PrTl3 (Pm-3m): calculated and measured properties

Volume. Experiment gives 26.83 Å³/atom (diffraction). Calculations give 27.96 Å³/atom with DFT-r2SCAN.

Formation energy. Experiment gives -43.77 kcal/mol, or -0.4745 eV/atom (formation enthalpy, AuCu3 type, 298 K, DTA). Calculations give -0.403 eV/atom with DFT-r2SCAN.